Calculated properties

MACE-MPA-0 (machine-learned potential) predicts that cobalt monoaluminide (R-3m, no. 166) (+2% isotropic strain within the (0001) plane) has a ΔE vs. the undeformed cell of 8.147 meV atom⁻¹ and an average of the two in-plane principal stresses (tension taken as positive) of 5.048 GPa.
PBE gives CaCuS2 (P4/mmm, no. 123) an electronic density of states near the Fermi level (within about 0.2 eV) of 0.271 states/eV per atom, an average Fermi velocity of 6.791 10⁵ m/s, a Drude ħω_p (rms average over x, y and z) of 4.369 eV, a free-carrier plasma energy in the ab plane of 5.332 eV, an intraband plasma energy for polarisation parallel to the c axis of 0.636 eV and a direction-averaged resistivity scaling figure of merit (ρ_0λ) of 20.61 10⁻¹⁶ Ω m².
LDA predicts that ordered LiGaS0.25Se1.75 (P3m1, no. 156) has an electronic density of states near the Fermi level (within about 0.4 eV) of 0.190 states/eV per atom.
LDA predicts that HfSi5N8 (Pm, no. 6) has a m_h* (harmonic average over directions) of 1.225 m₀.
PBE predicts that yttrium nickel manganite (P-6m2, no. 187) has a formation enthalpy of -2.42 eV atom⁻¹.
MACE-MPA-0 (machine-learned potential) gives ordered Hf0.5Zr0.5SiO4 (I-4m2, no. 119) (-1% isotropic strain within the (110) plane) a V/N of 11.1 Å^3/atom.
PET-OMat-S (machine-learned potential) gives a 2D form of HfBiCl (+2% in-plane biaxial strain) a lowest q = 0 optical phonon frequency ν_opt (minus sign if imaginary) of 33.13 cm-1.
PBE predicts that cubic gallium(III) nitride (uniaxial strain ∥ [001]: +2.25%, transverse dimensions constant) has a calculated E_g of 1.36 eV. In experiments on unstrained GaN (zincblende, F-43m), the band gap is 3.3 eV (0 K).
PET-OMat-S (machine-learned potential) gives Ta3WVC5 (R3m, no. 160) a formation enthalpy of -0.42 eV atom⁻¹.
r2SCAN gives Nb5MoC3B3 (P3m1, no. 156) (at a pressure of 7.5 GPa) an electronic density of states near the Fermi level (within about 0.4 eV) of 0.407 states/eV per atom.
SevenNet-0 (machine-learned potential) gives zincblende gallium(III) arsenide (-1.5% isotropic strain within the (001) plane) (remark: without LO-TO splitting) an ω_max(Γ) of 221 cm-1. In experiments on unstrained GaAs (F-43m), the highest zone-centre phonon is 269 cm⁻¹ (far-infrared ellipsometry).
PBE predicts that scandium orthoaluminate (R32, no. 155) (+2% isotropic strain within the (0001) plane) has an out-of-plane strain ε_⊥ for the (0001) orientation of -1.481 %.